Computed values

TiSn3S7Se (P3m1), -4.5% uniaxial strain along [11-20], other dimensions held by HSE06 → calculated band gap 0.3 eV
K4PbI6 (Pbam), +1% uniaxial strain along [001] by PBEsol → longest distance from Pb to its first shell of neighbours 3.217 Å, mean transverse strain -0.241 %
trigonal TaMoN (P3m1) by r2SCAN → density of states within about 0.2 eV of the Fermi level 0.618 states/eV per atom, mean Fermi velocity 5.549 10⁵ m/s
tetragonal Ca2ScNbO6 (P4/mmm) by PBEsol → volume 13 Å³/atom
SiGe (P1), at 10 GPa by PBE (remark: without LO-TO splitting) → top optical phonon 504 cm-1; vs measured: Si0.5Ge0.5 (diamond-type random alloy, Fd-3m): highest zone-centre phonon = 490 cm⁻¹ (film, 300 K, Raman scattering)
orthorhombic B4AlSb5 (Imm2) by PET-OMAD-S (machine-learned potential) → bulk modulus 86 GPa
orthorhombic AlB3N3Sb (Pmm2) by PBE+D3(BJ) → energy of formation 0.0 eV/atom
rhombohedral InBAsSb (R3m) by PET-MAD-S 1.6 (machine-learned potential) (remark: doubtful: it relaxed to a cell whose proportions differ from the given one's by over 8%) → elastic constant C11 134.9 GPa, elastic constant C12 57.09 GPa, elastic constant C13 7.41 GPa, elastic constant C33 66.39 GPa, elastic constant C44 -4.02 GPa
rhombohedral MgHfO3 (magnesium hafnate) (R32) by r2SCAN (remark: doubtful) → hole mass (harmonic mean over directions) 1.178 m_e
monoclinic HfTiIr2Si4 (Pm), under uniaxial strain of -2% in the [010] direction by PBEsol → density of states within about 0.2 eV of the Fermi level 0.549 states/eV per atom, energy relative to the unstrained cell 2.748 meV/atom, uniaxial stress, positive in tension -2.808 GPa
Sn3GeSSe7, ultrathin sheet by PBE (remark: doubtful) → electron affinity 5.5 eV
α-zinc sulfate by PBEsol (remark: doubtful: the cell may not be fully relaxed) → lattice constant a 8.617 Å, lattice constant c 4.771 Å, density 3.906 g/cm³; vs measured: a = 8.588, b = 6.74, c = 4.77 Å (298 K, X-ray powder diffraction, on the paper's own axes), density = 3.8 g/cm³ (orthorhombic, 298 K)
orthorhombic Ti2NbN3 (Immm), (001)-plane biaxial strain: +1.5% by r2SCAN → volume 10 Å³/atom
cubic Pt (platinum) (Fm-3m), under 3 GPa pressure by MEAM (force field) → volume 15 Å³/atom; vs measured: Pt (Fm-3m) at ambient pressure: volume = 15.09 Å³/atom (diffraction)
rhombohedral CdPtCl6 (R-3) by PBE (remark: without LO-TO splitting) → top optical phonon 326 cm-1
CuPt-ordered In2PAs (R3m), (0001)-plane biaxial strain: +1.5% by HSE03 → calculated smallest direct gap 0.339 eV